orthorhombic PtZrSi (Pnma); PET-OMat-S+D3(BJ) (machine-learned potential); formation energy: -1.24 eV atom⁻¹
hexagonal ZrSe (P6₃/mmc); PBEsol; formation energy: -1.41 eV atom⁻¹
β-GaCo, +1.2% uniaxial strain along [001]; HISS; DOS within ~0.2 eV of E_F: 0.258 states/eV per atom; mean Fermi velocity ⟨v_F⟩: 3.536 10⁵ m/s
monoclinic Hg₂Pb₃S₅ (C2/m); r2SCAN; effective mass of electrons: 0.20 mₑ
CsCaSbCl6 (P312), +1% biaxial strain in the (0001) plane; r2SCAN; threshold energy for strong absorption (10 per micrometer): 3.913 eV; optical reflectance for 589 nm light: 9.163 %; RI at 589 nm: 1.868; k at 589 nm: 0.000; RI at 193 nm: 1.644; k at 193 nm: 1.997
trigonal BAl₃SbAs₃ (P3m1); PET-OMat-S (machine-learned potential); formation energy: -0.05 eV atom⁻¹
trigonal V₃TaTi₂C₄ (P3̄m1); r2SCAN; DOS within ~0.2 eV of E_F: 0.454 states/eV per atom; spin polarization near the Fermi level: 20.63 %; max. atomic spin moment m_s: 0.863 μ_B
tetragonal RuNb₂ (I4/mmm); r2SCAN; DOS within ~0.2 eV of E_F: 0.839 states/eV per atom; mean Fermi velocity ⟨v_F⟩: 4.166 10⁵ m/s
orthorhombic SeOCl₂ (Pca2₁); rev-vdW-DF2; formation energy: -0.60 eV atom⁻¹
Sr2ZrPbO6 (R3); QSGW; calculated lowest direct band-gap energy E_dir: 5.391 eV
TaV2C2 (Cmc21); TPSS (remark: doubtful: it includes the strain energy of another functional's geometry); formation energy: -0.57 eV atom⁻¹
hexagonal Zn₂Pu (P6/mmm); SevenNet-l3i5 (machine-learned potential) (remark: doubtful: it relaxed to a cell whose proportions differ from the given one's by over 8%); C44: 44.23 GPa; VRH Poisson's ratio: 0.326; longitudinal sound speed in the polycrystalline material: 3.687 km s⁻¹; S-wave velocity of the polycrystalline material: 1.872 km s⁻¹; θ_D from elastic constants: 233.3 K
tetragonal CsCuBr₃ (cesium copper tribromide) (I4/mmm); HSE12; calculated bandgap energy: 0.60 eV [lab value: CsCuBr3 (orthorhombic, face-sharing octahedral dimers, C2221): band gap 1.8 eV (powder, 300 K, diffuse reflectance UV-Vis)]
Ag2MnSeO6 (R3), spins parallel; PBEsol; total magnetic moment per atom: 0.30 μ_B/atom
rhombohedral Sn₃Bi₂Sb₆ (R3m); HSE06 (remark: doubtful: it includes the strain energy of another functional's geometry); formation energy: 0.03 eV atom⁻¹
hexagonal ordered GaTe₀.₅S₀.₅ (P6̄m2), P3m1 order with 0% unlike pairs; GW (G0W0@r2SCAN); calculated bandgap energy: 1.62 eV
trigonal In₂AuPd (P3̄m1); LDA; DOS within ~0.2 eV of E_F: 0.400 states/eV per atom; mean Fermi velocity ⟨v_F⟩: 9.542 10⁵ m/s
monoclinic HgV (P2₁/m); HSE06; calculated bandgap energy: 0.00 eV
tetragonal CoPtFe₃Mn₃ (P4mm), -0.75% biaxial strain in the (001) plane; PBEsol+DMFT; maximum long-time d-shell magnetic moment in the paramagnetic phase: 1.226 μ_B; maximum equal-time d-shell moment: 2.267 μ_B; ratio of the quasiparticle effective mass to the band mass: 2.410
C2H6Hg (P21/c), +2.25% shear strain between [001] and [010]; vdW-DF2 (remark: doubtful); directional harmonic mean hole mass ⟨1/m_h*⟩⁻¹: 2.105 mₑ
HfPdNiAl (P-6m2); r2SCAN; DOS within ~0.2 eV of E_F: 0.557 states/eV per atom; total energy with respect to the P3̄m1 structure: 13.39 meV/atom
orthorhombic PdLa₄O₈ (Cmmm); r2SCAN (remark: doubtful); effective mass of electrons: 1.62 mₑ
monoclinic SnZnY₂N₄ (Pm); PBEsol; ρ: 5.589 g/cc; nearest-neighbor distance averaged over all atoms: 2.132 Å; unit-cell edge length a: 4.722 Å; b-axis lattice constant: 3.731 Å; unit cell dimension c: 7.049 Å; conventional-cell β: 90.82 degrees
monoclinic HgCd₂Mg₃Te₆ (Cm); HSE06; atomic volume: 34.5 Å³ per atom
orthorhombic InAu₂Co (Pmmm); PBEsol; ρ: 14.77 g/cc; nearest-neighbor distance averaged over all atoms: 2.797 Å; unit-cell edge length a: 3.952 Å; b-axis lattice constant: 3.958 Å; unit cell dimension c: 4.080 Å; avg. NN distance at the Co site (12 neighbors): 2.826 Å
triclinic Zn₄Cd₂Se₃S₃ (P1); PET-OMAD-S (machine-learned potential); formation energy: -0.69 eV atom⁻¹
hexagonal Ni₃IrSiGe (P6̄m2); PET-OMat-S (machine-learned potential); formation energy: -0.28 eV atom⁻¹
monoclinic Ca₂Si₃O₈ (C2/m), +1% biaxial strain in the (001) plane; B3PW91; calculated bandgap energy: 6.54 eV
orthorhombic Co₃Pt (Imm2); HSE06; DOS within ~0.2 eV of E_F: 0.358 states/eV per atom; spin polarization near the Fermi level: -36.71 %; max. atomic spin moment m_s: 2.144 μ_B
orthorhombic AlNbO₄ (aluminum niobate) (Cmcm); r2SCAN; directional harmonic mean hole mass ⟨1/m_h*⟩⁻¹: 1.342 mₑ; polycrystalline shear modulus in the Voigt-Reuss-Hill approximation: 51.98 GPa; Hill-averaged Young's modulus: 134.0 GPa; VRH Poisson's ratio: 0.288; longitudinal sound speed in the polycrystalline material: 6.351 km s⁻¹; S-wave velocity of the polycrystalline material: 3.463 km s⁻¹
Ga6P2AsSb3 (P3m1); PET-MAD-S 1.6 (machine-learned potential) (remark: without LO-TO splitting); highest optical phonon frequency at Γ: 359 cm-1
Ag (Fm-3m); GFN1-xTB (tight binding); polycrystalline shear modulus in the Voigt-Reuss-Hill approximation: 23.27 GPa; Hill-averaged Young's modulus: 65.29 GPa; C11: 131.7 GPa; C12: 102.5 GPa; C44: 31.78 GPa; VRH Poisson's ratio: 0.403 [lab value: shear modulus 30 GPa (polycrystal, annealed, commercial purity), Young's modulus 80 GPa (fcc, 293 K), C11 124 GPa (single crystal, 300 K), C12 93.4 GPa (single crystal, 293 K), C44 46.1 GPa (fcc, 298 K), Poisson's ratio 0.367 (fcc)]